Calculated properties

At the AM05 level, Ga2AlAs3 (space group C2221, orthorhombic) shows a m_e* of 0.06 m_0. According to PBEsol, WMoSi2C4 (space group P3m1, trigonal) (-1% uniaxial deformation along [0001]) has a N(E) within ~0.2 eV of E_F of 0.380 states/eV per atom, a ΔE vs. the undeformed cell of 1.432 meV per atom and a uniaxial stress (+ tensile, − compressive) of -4.097 GPa. According to mTASK, ZnO2 (space group Pa-3) (-0.5% biaxial strain in the (110) plane) has a theoretical bandgap of 3.88 eV. Experimentally, ZnO2 (Pa-3) has a band gap of 4.6 eV (nanostructure, optical absorption). At the r²SCAN level, Tl2Ga2S3Se (space group Cm) (remark: doubtful: it includes the strain energy of another functional's geometry) shows a heat of formation of -0.70 eV atom⁻¹. According to evGW@r2SCAN, Zn3CdO2S2 (space group C2, monoclinic) (+3% isotropic strain within the (001) plane) has a theoretical bandgap of 2.43 eV. At the SevenNet-l3i5+D3(BJ) (machine-learned potential) level, La3BiSe3 (space group C2/m, monoclinic) shows a volume per atom of 35.2 A^3/atom. According to HSE06, InSb2S (space group P-1, triclinic) has a theoretical bandgap of 0.00 eV. According to HSE06, ScPtPd2 (space group P4/mmm, tetragonal) has a lowest ω_opt(Γ) (< 0 if imaginary) of 123.3 cm^-1. According to r²SCAN, Zr3N4 (space group Fd-3m) has a volume per atom of 13.6 A^3/atom. Measurements on Zr3N4 (I-43d) find a volume of 10.94 Å³/atom (diffraction). At the HISS level, Nb5Fe (space group P4/mmm) (+1.6% biaxial strain in the (001) plane) shows a N(E) within ~0.2 eV of E_F of 0.758 states/eV per atom, a spin polarization near the Fermi level of 9.02 %, a largest atomic spin magnetic moment of 2.945 μ_B, a ΔE vs. the undeformed cell of 5.738 meV per atom and a half-trace of the in-plane stress tensor (compression negative) of 3.103 GPa. At the MACE-MPA-0 (machine-learned potential) level, TiPdIn (space group Cmcm, orthorhombic) shows a heat of formation of -0.43 eV atom⁻¹. At the PBEsol level, NaMoCl6 (space group R-3, rhombohedral) shows a volume per atom of 24.8 A^3/atom. At the AM05 level, Ti5MoN6 (space group P-3m1, trigonal) (remark: doubtful: it includes the strain energy of another functional's geometry) shows a heat of formation of -1.79 eV atom⁻¹. According to r²SCAN, Ti3V2WRh3Ga3 (space group Imm2, orthorhombic) has a ρ_calc of 8.978 g/cc, an average nearest-neighbor distance of 2.657 Å, a cell length a of 4.363 Å, a lattice constant b of 13.08 Å, a unit-cell edge length c of 6.141 Å and an average nearest-neighbor distance around V (CN = 8) of 2.670 Å. At the HSE06 level, Mn2SnTe4 (space group Cmmm, orthorhombic) (remark: not the ground state) shows a volume per atom of 28.9 A^3/atom. According to PBEsol+SOC, FrCsAgAlCl6 (space group F-43m, cubic) (remark: without LO-TO splitting) has a top zone-centre optical mode of 310 cm^-1.